First-principles data

ZrMoN2 [P-3m1] by PET-OMAD-S (machine-learned potential) → V/N 10.8 A^3/atom
GaAlO3 [Cm], +3% [100] uniaxial strain by SevenNet-l3i5 (machine-learned potential) → V/N 10.4 A^3/atom
Hf2P3I3 [Pm], +1% (001) biaxial strain by PBE+D3(BJ) → V/N 29.4 A^3/atom
PbGe7 [Amm2] by GGA-PBE → V/N 26.3 A^3/atom
AlB5P6 [P-62m], P = 2 GPa by PBE+D3(BJ) → V/N 15.5 A^3/atom
TiW2NbSi4 [Pmm2], +1.6% [100] uniaxial strain by PET-OMat-S (machine-learned potential) → V/N 15.3 A^3/atom
ordered ZnS0.2Se0.8 [I-4m2] by GGA-PBEsol → V/N 21.7 A^3/atom
Na3Cl2I [P-3m1], +2.4% (0001) biaxial strain by PET-MAD-S 1.6 (machine-learned potential) → V/N 26.1 A^3/atom
AlBAs2 [R3m] by PW91 → V/N 18.7 A^3/atom
pyrite-type PtP2 [Pa-3] by r²SCAN → V/N 15.6 A^3/atom [lab value: volume 15.40 Å³/atom (diffraction)]
BST50 [P4/mmm], -0.5% (110) biaxial strain by MACE-MPA-0+D3(BJ) (machine-learned potential) → V/N 12.4 A^3/atom
niobium nitride [Fm-3m], P = 4 GPa by rVV10 → V/N 10.9 A^3/atom [lab value: NbN (Fm-3m) at ambient pressure: volume 10.57 Å³/atom (diffraction)]
rock-salt cesium fluoride [Fm-3m], P = 1 GPa by GGA-PBEsol → V/N 25.6 A^3/atom [lab value: CsF (Fm-3m) at ambient pressure: volume 27.11 Å³/atom (diffraction)]
CaAg [Cmcm] by PET-OMat-S (machine-learned potential) → V/N 27.4 A^3/atom [lab value: volume 27.05 Å³/atom (diffraction)]
silicon dicarbide [P-3m1], -1% (0001) biaxial strain by optB86b-vdW → V/N 9.0 A^3/atom
HfNbN2 [P-6m2] by GGA-PBEsol → V/N 10.9 A^3/atom